We ran optB88-vdW on CdSnO$_2$ [No. 99] and found that its cell volume per atom is 18.1 Å3/atom.
We ran PBEsol on RuFeCS [Pmn21] and found that its N(E) within ~0.2 eV of E$_F$ is 0.685 states/eV per atom, its spin polarization around the Fermi energy is -10.33 % and its largest local spin magnetic moment μ$_{spin}$ is 0.643 μB.
When wurtzite indium monoantimonide (-1% biaxial strain in the (10-10) plane) is calculated with PBE, the total energy per atom referenced to zero strain is 1.618 meV atom⁻¹ and the average in-plane stress (tensile positive) is -0.735 GPa.
We ran PET-OMat-S+D3(BJ) (machine-learned potential) on SnGeSiN$_4$ [No. 6] (remark: without LO-TO splitting) and found that its highest optical phonon frequency at Γ is 941 cm⁻¹.
Experiment gives Li2AuGe (F-43m) at ambient pressure a volume of 14.68 Å³/atom (diffraction). We ran PET-OMat-S (machine-learned potential) on Li2AuGe [F-43m] (at 4.5 GPa) and found that its cell volume per atom is 14.3 Å3/atom.
In experiments on Al0.5In0.5N (alloy, wurtzite, P63mc), the optical gap is 2.56 eV (film, sputtered on sapphire, degenerate n-type 10^20-10^21 cm-3, Burstein-Moss shifted). We ran HSE06@PBE on InAlN$_2$ [No. 156] (-2% biaxial strain in the (10-10) plane) and found that its calculated direct band gap is 2.144 eV.
When příbramite (copper antimony diselenide) [No. 62] (-1% biaxial strain in the (010) plane) is calculated with PET-OMAD-S (machine-learned potential), the total energy per atom referenced to zero strain is 1.021 meV atom⁻¹ and the average in-plane stress (tensile positive) is -0.725 GPa.
We ran PBE on L21 Ni$_2$MnIn (remark: without LO-TO splitting) and found that its highest optical phonon frequency at Γ is 216 cm⁻¹.
When Mg$_2$CrWO$_8$ [No. 38] is calculated with r2SCAN (remark: doubtful: it includes the strain energy of another functional's geometry), the ΔH$_f$ is -2.43 eV per atom.
In experiments on NaCl (Fm-3m), the volume is 22.19 Å³/atom (diffraction). When halite (common salt) is calculated with r2SCAN, the cell volume per atom is 21.8 Å3/atom.
When CdZnO$_2$ [No. 160] (+2% biaxial strain in the (0001) plane, other dimensions held) is calculated with PBEsol0, the calculated band gap E$_g$ is 1.92 eV.
When Mn$_2$P$_2$S$_3$Se$_3$ [No. 146] is calculated with PBE, the CBM effective mass is 1.45 m_0.
We ran LDA on Li2AuSn [F-43m] and found that its softest optical mode frequency at q = 0 (negative if unstable) is 122.2 cm⁻¹.
When Zn$_6$Te$_5$Se [No. 157] is calculated with MACE-MPA-0 (machine-learned potential), the softest optical mode frequency at q = 0 (negative if unstable) is 43.64 cm⁻¹.
We ran PBEsol on a sheet of ScSbSeTe$_2$ (+1% biaxial strain in its plane) and found that its softest optical mode frequency at q = 0 (negative if unstable) is 52.59 cm⁻¹.
We ran TPSS on rutile WO2 [P42/mnm] and found that its N(E) within ~0.2 eV of E$_F$ is 0.258 states/eV per atom.
When PdPtGeSi [No. 6] (at 10 GPa) is calculated with PBEsol, the cell volume per atom is 14.6 Å3/atom.
When magnetite (triiron tetraoxide) (-2.4% biaxial strain in the (001) plane) is calculated with PBE (remark: not the ground state; doubtful), the N(E) within ~0.4 eV of E$_F$ is 1.055 states/eV per atom and the total energy per atom referenced to zero strain is 4.581 meV atom⁻¹.
We ran LDA on Ti$_2$Pt$_2$GeSi [No. 115] and found that its θ$_D$^el is 352.7 K.
We ran PBE+U on Sr$_2$IrNiO$_6$ [No. 87] and found that its net magnetization is 0.00 μB/atom.
When AlBNP [No. 156] is calculated with PET-OMat-S (machine-learned potential) (remark: without LO-TO splitting), the highest optical phonon frequency at Γ is 841 cm⁻¹.
When NaNbO2 [P63/mmc] is calculated with HSE06@PBE, the calculated direct band gap is 2.346 eV.
Experiment gives Sb2Te3 (rhombohedral, R-3m) a highest zone-centre phonon of 165 cm⁻¹ (Raman spectroscopy). When Sb$_2$Te$_3$ (diantimony tritelluride) [No. 62] is calculated with PBE+D3(BJ) (remark: without LO-TO splitting), the highest optical phonon frequency at Γ is 166 cm⁻¹.
We ran PBE on Ni$_3$Au$_5$ [No. 99] and found that its ΔH$_f$ is 0.05 eV per atom.
We ran PBE0 on Ag$_3$AsSe$_3$ [No. 161] (+1.5% biaxial strain in the (0001) plane) (remark: doubtful: the k-points may have missed a band edge, or a crossing of bands) and found that its calculated band gap E$_g$ is 2.03 eV.
When Hg$_4$ZnS$_5$ [No. 160] (-2.4% biaxial strain in the (10-10) plane) is calculated with PBE0+D3(BJ)-ATM, the calculated direct band gap is 1.244 eV.
When HfW$_2$MoN$_4$ [No. 164] (+1.2% biaxial strain in the (11-20) plane) is calculated with PBE, the N(E) within ~0.2 eV of E$_F$ is 0.364 states/eV per atom.
We ran PBEsol on MgZnGe$_2$O$_6$ [No. 146] and found that its elastic constant C$_{33}$ is 273.7 GPa, its elastic constant C$_{44}$ is 56.61 GPa, its Voigt-Reuss-Hill Poisson ratio ν$_{VRH}$ is 0.303, its polycrystalline longitudinal sound velocity is 7.187 km/s, its polycrystalline transverse sound velocity is 3.821 km/s and its θ$_D$^el is 592.7 K.
We ran PBE+U on VMn3P4O16 [Pm] and found that its largest local spin magnetic moment μ$_{spin}$ is 4.560 μB.
We ran PET-MAD-S 1.6 (machine-learned potential) on ZnSiN$_2$ (zinc silicon nitride) [No. 160] and found that its cell volume per atom is 10.4 Å3/atom.
When Ba$_2$HfPbO$_6$ [No. 123] is calculated with PBEsol+U, the cell volume per atom is 15.0 Å3/atom.
We ran LDA on GaBSb2 [P-6m2] and found that its ΔH$_f$ is 0.80 eV per atom.